Calculated properties

formula & space group & case & theory & remark & bulk modulus K [GPa] & experiment \\
\hline
IrCu & P4/mmm, #123 & - & GGA-PBEsol & - & 260 & - \\
B$_{6}$AsSb$_{5}$ & P3m1, #156 & - & DFT-LDA & - & 115 & - \\
TlGaAlP3 & Imm2 & - & PET-MAD-S 1.6 (machine-learned potential) & - & 73 & - \\
Ti2HfC3 & I4/mmm & - & MACE-MPA-0 (machine-learned potential) & - & 244 & - \\
WSiC$_{2}$ & R3m, #160 & - & PET-MAD-S 1.6 (machine-learned potential) & - & 237 & - \\
ordered Ba$_{0.5}$Ca$_{0.5}$TiO$_{3}$ & R3m, #160 & - & rigid-ion Morse (force field) & doubtful & 168 & - \\
TaNbCN & P-6 & - & MACE-MPA-0 (machine-learned potential) & - & 271 & - \\
ordered YSc$_{0.5}$Al$_{0.5}$N$_{2}$ & R3m, #160 & - & PET-OMat-S+D3(BJ) (machine-learned potential) & - & 184 & - \\
CrFePt2Cd2 & R3m & - & PET-OMat-S (machine-learned potential) & not the ground state & 91 & - \\
WNbGe$_{2}$Si$_{2}$ & P4mm, #99 & - & PET-MAD-S 1.6 (machine-learned potential) & - & 166 & - \\
tritin tetranitride (Sn$_{3}$N$_{4}$) & I-43d, #220 & - & GGA-PBEsol & - & 76 & Sn3N4 (γ, spinel, Fd-3m): bulk modulus 149 GPa (equation of state) \\
Ge$_{2}$Si & Pmn2$_{1}$, #31 & - & SevenNet-l3i5 (machine-learned potential) & - & 74 & - \\
B2 AuLu & Pm-3m, #221 & - & SevenNet-l3i5 (machine-learned potential) & - & 96 & - \\
Hf$_{3}$ScTi$_{4}$Si$_{8}$ & Pm, #6 & - & PET-OMat-S (machine-learned potential) & - & 142 & - \\
TaNb$_{4}$CN$_{4}$ & Amm2, #38 & - & PET-OMAD-S (machine-learned potential) & - & 294 & - \\
2H-indium monoarsenide & - & - & BLYP & - & 38 & InAs (zincblende, F-43m): bulk modulus 60 GPa \\
RbGaF$_{4}$ & I-4m2, #119 & - & PET-MAD-S 1.6 (machine-learned potential) & - & 24 & - \\
aluminium (Al) & - & - & PET-OMat-S (machine-learned potential) & - & 76 & bulk modulus 75 GPa (293 K) \\
Co3SeSi2S & R3m & - & PET-OMat-S (machine-learned potential) & - & 137 & - \\
gamma-vanadium dihydride & Fm-3m, #225 & - & GGA-PBE & - & 176 & - \\
PtPdBr8 & Imm2 & - & PET-MAD-S 1.6 (machine-learned potential) & - & 27 & - \\
Co$_{4}$B$_{3}$ & C2/c, #15 & - & PET-OMat-S (machine-learned potential) & - & 260 & - \\
barium silicide (BaSi$_{2}$) & P6/mmm, #191 & - & PBE+D3(BJ) & - & 55 & BaSi2 (Pnma): bulk modulus 27.9 GPa \\
SnSi$_{11}$ & P3m1, #156 & - & GFN1-xTB (tight binding) & - & 80 & - \\
CoNi$_{2}$Cu$_{2}$ & I4/mmm, #139 & - & MACE-MPA-0 (machine-learned potential) & - & 168 & - \\
ordered Si$_{0.5}$Ge$_{0.5}$ & P6$_{3}$mc, #186 & keeping the SiSn lattice & GGA-PBE & - & 17 & - \\
WRe & Cmmm, #65 & - & GGA-PBE & - & 331 & - \\
elemental rhodium (Rh) & - & - & r²SCAN & - & 283 & bulk modulus 267 GPa (fcc, 300 K) \\
CaEuAl$_{8}$ & Cmmm, #65 & - & PET-OMat-S (machine-learned potential) & - & 57 & - \\
TiTa$_{2}$NbO$_{8}$ & Cmmm, #65 & - & MACE-MPA-0 (machine-learned potential) & - & 234 & - \\
Ag$_{2}$MnSnS$_{4}$ & I-42m, #121 & - & MACE-MPA-0 (machine-learned potential) & - & 52 & - \\
Ga$_{3}$P$_{2}$As & Imm2, #44 & - & PET-OMat-S+D3(BJ) (machine-learned potential) & - & 76 & - \\